Computed values

Task: estimate the DFT-LDA result for CoNi3Si8 [No. 12] (ε_[010] = +1%, uniaxial).
Answer: density of states within about 0.4 eV of the Fermi energy 0.197 states/eV per atom, strain energy 0.728 meV/atom and uniaxial stress (tension positive) 1.948 GPa

Task: estimate the DFT (PBE) result for FeNa2O4 [No. 63] (-2.4% (001) biaxial strain, out-of-plane dimension fixed).
Answer: net magnetization 0.3 Bohr magnetons per atom

Task: estimate the r2SCAN meta-GGA result for Li2WCo3O8 [Cc].
Answer: net magnetization 0.0 Bohr magnetons per atom

Q: What does r2SCAN meta-GGA give for V2O5 [Pmm2] (on the lattice of Ta2O5)?
A: The density of states within about 0.4 eV of the Fermi energy is 0.186 states/eV per atom.

Task: estimate the PET-OMat-S (machine-learned potential) result for wurtzite ZnSe [P63mc].
Answer: polycrystalline shear modulus in the Voigt-Reuss-Hill approximation 26.74 GPa, aggregate Young's modulus Y (VRH) 69.18 GPa, elastic tensor component C11 93.89 GPa, elastic tensor component C12 42.40 GPa, elastic tensor component C13 30.16 GPa and elastic tensor component C33 108.9 GPa
When ZnSe (F-43m) is measured, the shear modulus is 29.1 GPa and the Young's modulus is 75.4 GPa (polycrystal, ultrasonic pulse-echo overlap).

Task: estimate the HSE06 hybrid DFT result for MgS4Y2 [No. 187] (cell parameters taken from MgY2Se4).
Answer: calculated band gap 2.9 eV
In experiments on unstrained MgS4Y2 (monoclinic), the band gap is 2.38 eV.

Task: estimate the DFT (PBEsol) result for CdZn2S3 [P3m1].
Answer: calculated minimum vertical band gap 1.408 eV

Task: estimate the r2SCAN meta-GGA result for gamma-NOTa.
Answer: volume per atom 14 Å³ per atom
In experiments on it, the volume is 13.51 Å³/atom (diffraction).

Q: What does r2SCAN meta-GGA give for Co3Te4 [No. 227]?
A: The calculated band gap is 0.0 eV.

Q: What does DFT (PBE) give for BaS2 [C2/c] (+6.75% shear strain between [100] and [010])?
A: The average nearest-neighbour interatomic distance is 2.475 Å, the shortest bond length from Ba to its first coordination sphere is 3.156 Å and the distance from Ba to its farthest first-shell neighbor is 3.295 Å.

Task: estimate the r2SCAN+rVV10 result for AuCu2Sn [No. 216] (remark: doubtful: it includes the strain energy of another functional's geometry).
Answer: heat of formation 0.1 eV/atom

Q: What does vdW-DF2 give for NbS7SeW3 [No. 8] (+2% axial strain along [100] at fixed cross-section)?
A: The density of states within about 0.4 eV of the Fermi energy is 0.240 states/eV per atom.